DFT results

We ran DFT-r2SCAN on ZrInAl2 (P4/mmm) and found that its mass per unit volume is 5.76 g/cc, its E_compound − E_competing phases is 103 meV per atom, its crystal binding energy relative to isolated atoms is 4.18 eV atom⁻¹ and its N(EF) is 0.51 per eV per atom.
When PbMg₃₁Zn₈O₄₀ (I4/m, No. 87) is calculated with DFT-r2SCAN, the mass per unit volume is 4.58 g/cc, the E_compound − E_competing phases is 65 meV per atom and the crystal binding energy relative to isolated atoms is 4.86 eV atom⁻¹.
When RbLa₂Ti₂TaO₁₀ (P2₁/c, No. 14) is calculated with DFT-r2SCAN, the ΔHf is -3.37 eV atom⁻¹.
We ran LAK on Ba₇Ca₁₆ZnP₁₆ (P3m1, No. 156) and found that its magnetic moment per atom is 0.00 μB per atom.
We ran HSEsol on Ba₇EuZr₂Ti₆O₂₄ (R3m, No. 160) and found that its mass per unit volume is 6.33 g/cc and its E_compound − E_competing phases is 8 meV per atom.
When Rb₃AsSe₃ (P2₁3, No. 198) is calculated with r2SCAN+rVV10, the G is 7 GPa and the Young's modulus is 18 GPa.
We ran the study of a defect (r2SCAN, along one configuration coordinate) on N-site C (CN) in ordered Sc₀.₂₅Ga₀.₂₅Al₀.₅N (Cmc2₁, No. 36) and found that its room-temperature linewidth of the acceptor emission band is 0.54 eV and its Huang-Rhys factor of the defect is 9.6.
When BeSiB2N4 (Pmn21) is calculated with DFT-r2SCAN (remark: no self-trapped carrier was found), the self-trapping energy for holes is 0.00 eV.
We ran revTPSS on BaPt₄ (R3̄m, No. 166) and found that its average volume per atom is 19.3 A^3/atom.
In experiments on Ca2SiO4 (Pnma), the volume is 13.72 Å³/atom (diffraction). We ran DFT-r2SCAN on calcio-olivine (dicalcium silicate) and found that its average volume per atom is 13.7 A^3/atom.
When the (11-20) surface of Mg4CdS5 (P63/mmc) is calculated with r2SCAN+rVV10, the surface energy γ is 0.94 J/m^2.
When La₄Ni₃Ir (Imm2, No. 44) is calculated with DFT-r2SCAN, the magnetic moment per atom is 0.00 μB per atom.